GaBAs2 (R3m) was studied in LAK, where its mean atomic volume equals 18.9 Å³ per atom. Within DFT-PBEsol, cubic Mo<sub>2</sub>TaTi (Fm-3m, no. 225) is found to have a mean atomic volume of 15.8 Å³ per atom. tetragonal ZrPd<sub>2</sub>Si<sub>2</sub> (I4/mmm, no. 139) was studied in PET-OMAD-S (machine-learned potential), where its Voigt–Reuss–Hill shear modulus equals 59.61 GPa, its Hill Young's modulus E<sub>H</sub> equals 159.9 GPa, its second-order elastic constant C<sub>11</sub> equals 212.6 GPa, its second-order elastic constant C<sub>12</sub> equals 133.0 GPa, its second-order elastic constant C<sub>13</sub> equals 137.9 GPa and its second-order elastic constant C<sub>33</sub> equals 278.0 GPa. cubic GaAu (P2<sub>1</sub>3, no. 198) was studied in DFT-PBEsol (remark: without LO-TO splitting), where its highest Γ-point phonon frequency equals 165 cm^-1. Within PET-MAD-S 1.6 (machine-learned potential), tetragonal ZnMg<sub>3</sub>O<sub>4</sub> (P4/mmm, no. 123) (-0.8% biaxial strain in the (001) plane) is found to have a mean atomic volume of 9.3 Å³ per atom. As measured, unstrained SiC (F-43m) has a volume of 10.35 Å³/atom (diffraction). Within SCAN, 3C-SiC (F-43m) (+3% biaxial strain in the (110) plane) is found to have a mean atomic volume of 10.8 Å³ per atom. zinc-blende CdS (F-43m) (+1% biaxial strain in the (111) plane) was studied in revPBE+D3(BJ), where its total energy per atom referenced to zero strain equals 1.212 meV/atom and its average in-plane stress (tensile positive) equals 0.894 GPa. Experimentally, NbLiO3 (R3c) has a C44 of 60 GPa (trigonal, 298 K), a Poisson's ratio of 0.25, a longitudinal speed of sound of 6.57 km/s (acoustic velocity for backward Brillouin scattering), a transverse speed of sound of 3.57 km/s and a Debye temperature of 503 K (diffraction, niobium-rich crystal, X-ray Debye-Waller factor). Within PET-OMAD-S (machine-learned potential), ferroelectric NbLiO<sub>3</sub> is found to have a second-order elastic constant C<sub>44</sub> of 60.82 GPa, a Poisson's ratio from the Hill-averaged bulk and shear moduli of 0.243, a speed of sound (longitudinal, polycrystalline) of 6.565 km/s, a polycrystalline shear wave velocity of 3.825 km/s and a θ<sub>D</sub> from elastic constants of 576.6 K. Nb6SnSb (Pm-3) was studied in DFT-PBEsol, where its E<sub>form</sub> equals -0.29 eV/atom. Measurements on ScB2 (P6/mmm) at ambient pressure find a resistivity of 55 μΩ cm (293 K, approximate, read from a figure). Within DFT-r2SCAN, AlB2-type ScB<sub>2</sub> (P6/mmm, no. 191) (at 3 GPa) is found to have a softest optical mode frequency at q = 0 (negative if unstable) of 427.7 cm^-1, a 300 K lattice-scattering resistivity in the basal plane of 8.022 μΩ·cm, a phonon-limited resistivity along the c axis at 300 K of 8.982 μΩ·cm, an e-ph coupling constant of 0.314 and an electron mean free path (EMFP) at 300 K of 14.04 nm. rhombohedral BiLiSe<sub>2</sub> (R-3m, no. 166) was studied in DFT (LDA), where its mean atomic volume equals 22.7 Å³ per atom. KMgH3 (Pm-3m) was studied in DFT-HSE06, where its calculated energy gap equals 3.61 eV. Experiment gives Na3Sb (P63/mmc) a band gap of 1.1 eV (hexagonal, n-type photocathode). Within GW (G0W0@PBE), Na3As-type Na<sub>3</sub>Sb is found to have a calculated lowest direct band-gap energy E<sub>dir</sub> of 1.019 eV. In experiments on unstrained ZrO2 (tetragonal, P42/nmc), the highest zone-centre phonon is 648 cm⁻¹ (powder, Raman spectroscopy). tetragonal ZrO<sub>2</sub> (+1% uniaxial strain along [110]) was studied in DFT-PBEsol (remark: without LO-TO splitting), where its highest Γ-point phonon frequency equals 639 cm^-1. Within DFT (LDA), antifluorite Rb<sub>2</sub>S (at 4 GPa) (remark: doubtful) is found to have an orientationally averaged effective hole mass (harmonic average) of 1.838 m₀. zinc-blende BN (+1% biaxial strain in the (111) plane) was studied in non-SCC DFTB (tight binding), where its orientationally averaged effective hole mass (harmonic average) equals 0.641 m₀, its total energy per atom referenced to zero strain equals 2.774 meV/atom and its average in-plane stress (tensile positive) equals 6.816 GPa. Within SevenNet-0 (machine-learned potential), rhombohedral Ni<sub>3</sub>Mg<sub>2</sub>B (R-3m, no. 166) is found to have a Voigt–Reuss–Hill shear modulus of 50.89 GPa, a Hill Young's modulus E<sub>H</sub> of 136.6 GPa, a second-order elastic constant C<sub>11</sub> of 235.5 GPa, a second-order elastic constant C<sub>12</sub> of 117.1 GPa, a second-order elastic constant C<sub>13</sub> of 91.50 GPa and a second-order elastic constant C<sub>33</sub> of 230.3 GPa. SiTi3N2 (Amm2) was studied in PET-OMat-S (machine-learned potential), where its mean atomic volume equals 13.7 Å³ per atom. Within DFT-PBEsol, HgZnP (F-43m) is found to have a density of states within about 0.2 eV of the Fermi energy of 0.560 states/eV per atom and a mean Fermi velocity ⟨v<sub>F</sub>⟩ of 7.036 10⁵ m/s. Experimentally, CoAl (Pm-3m) at ambient pressure has a resistivity of 14 μΩ cm (295 K). Within DFT-PBEsol, B2 CoAl (Pm-3m) (at 10 GPa) is found to have an intrinsic resistivity at 300 K of 3.3 μΩ·cm. B2 GaCo was studied in DFT-PBEsol, where its B<sub>0</sub> equals 202 GPa. wurtzite BP (P6<sub>3</sub>mc, no. 186) (at 8 GPa) was studied in PBE+D3(BJ), where its orientationally averaged effective hole mass (harmonic average) equals 0.371 m₀. half-Heusler SnNiHf (F-43m, no. 216) was studied in SCAN, where its calculated lowest direct band-gap energy E<sub>dir</sub> equals 1.399 eV. Experiment gives unstrained SiO2 (quartz, P3121) a band gap of 9.0 eV (approximate). β-cristobalite SiO2 (I-42d) (+2% uniaxial strain along [001], other dimensions held) was studied in DFT-PBEsol, where its calculated energy gap equals 5.69 eV.